Simulation summary

compound, space group, case, method, remark, result, measured
germanium, -, "neutral germanium self-interstitial, 32-atom cell, from the pure elements", PBEsol, -, formation energy 3.26 eV, -
AsLiN₄NaP, "I4̄, no. 82", -, PBEsol, -, lattice constant a 4.947 Å; lattice constant c 7.143 Å; density 3.645 g/cm³; mean distance to the nearest neighbour 1.821 Å; shortest distance between two atoms 1.649 Å, -
(001)-oriented titanium mononitride surface, -, 8.4 Å film, LDA, -, work function 3.20 eV, TiN (Fm-3m): work function 4.7 eV
(101)-oriented θ-Al₂Cu surface, "I4/mcm, no. 140", 5.6 Å film, PBEsol, -, work function 4.48 eV, -
MgZnO2, R-3m, "(10-10) surface, 3.5 Å film", PBEsol+D3, doubtful: it includes the strain energy of another functional's geometry, surface energy 2.16 J/m2, -
boron nitride, -, 2D sheet, LDA, -, ionization energy 6.21 eV, -
zinc-blende GaP, F-43m, -, GFN1-xTB (tight binding), -, volume 22.6 Å³/atom, volume 20.24 Å³/atom (diffraction)
ordered Si₀.₅Ge₀.₅, "P3m1, no. 156", "phosphorus atom occupying a silicon lattice site (next to 3 Ge and 1 Si), 1 in 12", PBEsol, doubtful, net spin moment of the cell 0.482 μB; largest spin moment on one atom 0.024 μB, -
CuI₆Ni₂, "C2/m, no. 12", "2D sheet, 2 layers", HSEsol, not the ground state; doubtful: this k-mesh is coarse for a metal, work function 6.00 eV, -
hexagonal Na3P, P63/mmc, "Sn substituting for P, 1 in 6", PBE, -, net spin moment of the cell 1 μB; largest spin moment on one atom 0.219 μB, -
In3As2P, Cmc21, -, MACE-MPA-0+D3(BJ) (machine-learned potential), -, bulk modulus 63 GPa, -
Mn3Se2Te, P-3m1, "Cl substituting for Te, 1 in 6", PBEsol, -, lattice constant a 3.795 Å; lattice constant c 9.321 Å; mean distance from the doped site to its 6 nearest neighbours 2.976 Å; change in volume per atom -2.156 %, -